Calculated properties

Within PW91, a slab model of the (112̄0) surface of InGaN₂ (film thickness ~8 Å, plane indexed on the ordered lattice, Sc replacing the outermost In atoms) is found to have a computed VBM–CBM gap of 1.38 eV.
Within DFT-HSE06, InAl4P3As2 (Cm) is found to have a computed VBM–CBM gap of 1.92 eV.
Within DFT-PBE, the (110) surface of chalcopyrite CdGeP2 (I-42d) (8.1 Å film) is found to have a computed VBM–CBM gap of 0.87 eV. Experiment gives bulk CdGeP2 (chalcopyrite, I-42d) a band gap of 1.8 eV (298 K).
Within DFT-PBEsol, the (010) surface plane of monoclinic ScAlN₂ (C2/m) (t_film = 7.6 Å) is found to have a computed VBM–CBM gap of 0.66 eV.
rhombohedral SnBiSbTe₄ (R3m) was studied in DFT-r2SCAN, where its computed VBM–CBM gap equals 0.42 eV.
rhombohedral HgZnSSe (R3m) was studied in DFT-HSE06, where its computed VBM–CBM gap equals 1.25 eV.
The (0001) surface plane of beta-Si₃N₄ (P6₃/m) (t_film = 7.3 Å) was studied in DFT-PBE, where its computed VBM–CBM gap equals 1.97 eV. Experiment gives bulk Si3N4 (cubic spinel, Fd-3m) a band gap of 4.8 eV (powder, soft X-ray absorption and emission spectroscopy).
A freestanding sheet of β-GaSe (1L) was studied in HSE06@PBE, where its computed VBM–CBM gap equals 2.87 eV. In experiments on GaSe (P63/mmc), the band gap is 2.3 eV (film, 3 layers, 77 K, scanning tunnelling spectroscopy).
Ruddlesden-Popper Ba₂PbO₄ (I4/mmm) was studied in HSE06@PBE, where its computed VBM–CBM gap equals 2.20 eV. Experiment gives it a band gap of 1.7 eV (tetragonal, powder).
Within PBE0@PBE, Cs₂SnI₆ double perovskite is found to have a computed VBM–CBM gap of 1.70 eV.
monoclinic AlTaO₄ (C2/c) was studied in revTPSS, where its computed VBM–CBM gap equals 3.30 eV.
The (110) surface plane of cubic KBH₄ (F4̄3m) (t_film = 9.4 Å) was studied in DFT-HSE06, where its computed VBM–CBM gap equals 6.44 eV.
Within HSE06@PBE, the (110) surface plane of cubic CaMgGe (F4̄3m) (t_film = 9.6 Å) is found to have a computed VBM–CBM gap of 1.05 eV.
The (0001) surface plane of rhombohedral W₄Mo (R3̄m) (t_film = 4.6 Å) was studied in DFT-PBE, where its computed VBM–CBM gap equals 0.00 eV.
Within RPBE, the (110) surface plane of tetragonal HfZrO₄ (I4₁/a) (t_film = 5.4 Å) is found to have a computed VBM–CBM gap of 2.90 eV.
The (101̄0) surface plane of AlN (t_film = 16.2 Å) was studied in HSE06@PBE, where its computed VBM–CBM gap equals 4.06 eV. When bulk AlN (hexagonal, P63mc) is measured, the band gap is 6.0 eV.
The (010) surface plane of monoclinic NaOH (t_film = 5.1 Å) was studied in HSE06@PBE, where its computed VBM–CBM gap equals 4.08 eV.
The (110) surface plane of rock-salt SnSe (Fm3̄m) (t_film = 8.4 Å) was studied in DFT (LDA), where its computed VBM–CBM gap equals 0.62 eV. In the lab, bulk SnSe (Pnma) shows a band gap of 0.88 eV (polycrystal, 95% dense, UV-Vis-NIR reflectance).
Within rev-vdW-DF2, a freestanding sheet of brucite-type H₂FeO₂ (5-layer slab) is found to have a computed VBM–CBM gap of 0.00 eV.
monoclinic AuAsO₄ (C2/c) was studied in HSE06@PBE, where its computed VBM–CBM gap equals 3.59 eV.
Within PBE0@PBE, trigonal InAlN₂ (P3m1) is found to have a computed VBM–CBM gap of 2.71 eV. Experiment gives Al0.5In0.5N (alloy, wurtzite, P63mc) an optical gap of 2.56 eV (film, sputtered on sapphire, degenerate n-type 10^20-10^21 cm-3, Burstein-Moss shifted).
A freestanding sheet of monoclinic W₃S₄Se₂ (Cm) (2-layer slab) was studied in PBE+D3(BJ), where its computed VBM–CBM gap equals 1.15 eV.
Within DFT-PBE, a (10-10) film of PtTe2 (about 10 Å thick, with Se for the outermost Te) is found to have a computed VBM–CBM gap of 0.00 eV.
Within DFT-PBE, orthorhombic SnSi₃Ge₄ (Amm2) is found to have a computed VBM–CBM gap of 0.00 eV.
A freestanding sheet of α-PtO₂ (P6₃mc) (1L) was studied in HSE06@PBE, where its computed VBM–CBM gap equals 3.21 eV. Experimentally, PtO2 (P-3m1) has a band gap of 1.8 eV (nanostructure, quoted from Jin et al.).
AlGaPAs (I212121) was studied in r2SCAN+D3(BJ), where its computed VBM–CBM gap equals 1.63 eV.
InGaO₃ II was studied in DFT-PBE, where its computed VBM–CBM gap equals 1.55 eV. As measured, InGaO3 (β-Ga2O3 type, C2/m) has a band gap of 3.3 eV (approximate).
The (001) surface of α-cristobalite SiO2 (P41212) (10.7 Å film) was studied in DFT-HSE06, where its computed VBM–CBM gap equals 5.38 eV. In experiments on bulk SiO2 (phase not stated), the band gap is 9.0 eV (300 K).
Within DFT-r2SCAN, tetragonal Sr₂CdSi₂O₇ (P4̄2₁m) is found to have a computed VBM–CBM gap of 4.02 eV.
phenacite-type Ge₃N₄ was studied in HSE06@PBE, where its computed VBM–CBM gap equals 3.63 eV.
monoclinic LuNbO₄ (P2/c) was studied in DFT-HSE06, where its computed VBM–CBM gap equals 4.91 eV.
Within PBE+D3(BJ), the (112̄0) surface plane of rhombohedral ZnInAlO₄ (R3m) (t_film = 8.2 Å) is found to have a computed VBM–CBM gap of 1.64 eV.